Calculated properties

formula	space group	system	functional	calculated band gap Eg [eV]	experiment
monoclinic Cr3GeNa3O8	P2/m, no. 10	+2% [010] uniaxial strain	GGA-PBEsol	1.43	-
monoclinic O7Sc2Ti2	C2/m, no. 12	+0.75% isotropic strain within the (010) plane	r²SCAN	4.19	-
orthorhombic Hg8S4SeTe3	Cmm2, no. 35	-	GGA-PBEsol	0.00	-
rhombohedral AsBBiIn	R3m, no. 160	-	RPBE+D3	0.00	-
orthorhombic Ge7Si	Cmm2, no. 35	+2% isotropic strain within the (001) plane	GGA-PBE	0.00	-
rhombohedral BiNaSe2	R-3m, no. 166	-	GGA-PBEsol	1.02	-
hexagonal cadmium sulphide	-	-	HSE	2.14	band gap 2.45 eV (298 K)
trigonal Ba3HfO9Sn2	P-3m1, no. 164	-	GGA-PBE	2.64	-
rhombohedral cadmium metastannate	R32, no. 155	+1.5% isotropic strain within the (0001) plane	HSE	1.98	unstrained CdSnO3 (Pnma): band gap 3.0 eV (powder)
ThCr2Si2-type BaPd2As2	I4/mmm	started as I4/mmm	PW91	0.00	band gap 0 eV (a metal, no gap)
Fe7Mo	P-6m2	at 4 GPa	r²SCAN	0.00	-
orthorhombic Ge3Ni4Si	Pmn21, no. 31	-3% [001] uniaxial strain	SCAN	0.00	-
cubic KNaO	F-43m, no. 216	at 20 GPa	GGA-PBE	2.74	-
tetragonal O6PbSnTi2	P4/mmm, no. 123	-	HSE	2.26	-
orthorhombic As2In5PSb2	Imm2, no. 44	(001) biaxial strain, ε∥ = +3%, ε⊥ = 0	GGA-PBE	0.00	-
tetragonal MgO4Zn3	I-42m, no. 121	+1.5% isotropic strain within the (100) plane	r²SCAN	1.77	Mg0.25Zn0.75O (alloy, wurtzite, P63mc): band gap 3.8 eV (film, 300 K, optical absorption)
cubic AlCoNi	F-43m, no. 216	(001) biaxial strain, ε∥ = -2.25%, ε⊥ = 0	vdW-DF-C09	0.00	-
MnFeNi6	P4/mmm	-3.6% biaxial strain in the (001) plane	GGA-PBE	0.00	-
MoSSe	-	atomically thin sheet, in-plane εxx = εyy = -3%	r²SCAN	1.76	-
BaPbTi2O6	Amm2	+0.75% biaxial strain in the (001) plane	HSE03	3.29	-
orthorhombic AlIn3N6Sc2	Fmmm, no. 69	Fmmm site ordering, fraction of unlike pairs = 67%	RPBE	0.92	-
zinc blende boron phosphide	-	+0.75% isotropic strain within the (001) plane	HSE	1.88	unstrained BP (zincblende, F-43m): band gap 2.1 eV (300 K)
tetragonal AsLiN4NaP	I-4, no. 82	-	GGA-PBEsol	3.90	-
cubic Ba2O6SnTi	Fm-3m, no. 225	(001) biaxial strain, ε∥ = +2%, ε⊥ = 0	DFT-LDA	2.25	-
monoclinic Ge3Se4Sn	C2/m, no. 12	-	GGA-PBEsol	0.00	-
Co3Ni2Si10	C2/m	-2% uniaxial strain along [001]	GGA-PBEsol	0.00	-
orthorhombic Mg2O3Zn	Immm, no. 71	-1.6% isotropic strain within the (010) plane	r²SCAN	3.80	-
cubic sodium aluminum fluoride	Fm-3m, no. 225	-	r²SCAN	7.11	-
wurtzite ZnO	P63mc	+3% biaxial strain in the (11-20) plane	GGA-PBEsol	0.47	unstrained ZnO (P63mc): band gap 3.37 eV (300 K)
hexagonal Li2MgPb	P63/mmc, no. 194	+1.2% isotropic strain within the (10-10) plane	r²SCAN	0.00	-
orthorhombic titanium dioxide	Pbcn, no. 60	lattice fixed to that of SnO2	r2SCAN0	4.55	unstrained TiO2 (phase not stated): band gap 3.2 eV
tetragonal LaOF	P4/nmm	-3.6% uniaxial strain along [110]	HSE06@PBE	6.76	-